Formula & Symmetry & Case & Method & Volume [Å³ per atom] & lab value \\
\hline
K2BiAuO4 & C2/m & - & DFT-r2SCAN & 17 & - \\
ScBeC & P63/mmc & - & DFT-PBE & 10 & - \\
Li5ZnSnSb & P-6m2 & - & r²SCAN+rVV10 & 19 & - \\
Mn3WO6 & R3 & - & r²SCAN+U+rVV10 & 11 & Mn3WO6 (R-3): volume = 11.96 Å³/atom (diffraction) \\
Ac2FeCrO6 & R-3 & - & r²SCAN+U & 13 & - \\
Y8P3I8 & R-3m & - & r²SCAN+rVV10 & 32 & - \\
CrF2 & P42/mnm & - & r²SCAN+U & 14 & CrF2 (P21/c): volume = 12.96 Å³/atom (diffraction) \\
SrH2 & P6/mmm & - & HSEsol & 12 & SrH2 (Pnma): volume = 14.93 Å³/atom (293 K, diffraction) \\
rock-salt LiCl & Fm-3m & - & DFT-HSE06 & 17 & volume = 17.00 Å³/atom (diffraction) \\
CaVF5 & C2/c & - & DFT-PBE & 15 & - \\
Zn2TcO4 & Imm2 & - & DFT-r2SCAN & 11 & - \\
KCaP & F-43m & - & r²SCANh & 31 & - \\
Ta4Os3Cu & Im-3m & - & DFT-PBE & 16 & - \\
KEuMn2O6 & P4/mmm & - & DFT-r2SCAN & 11 & - \\
V3Fe & Pm-3n & without spin polarization & DFT-r2SCAN & 12 & - \\
NaMnFeF7 & Imma & - & r²SCAN+U & 14 & - \\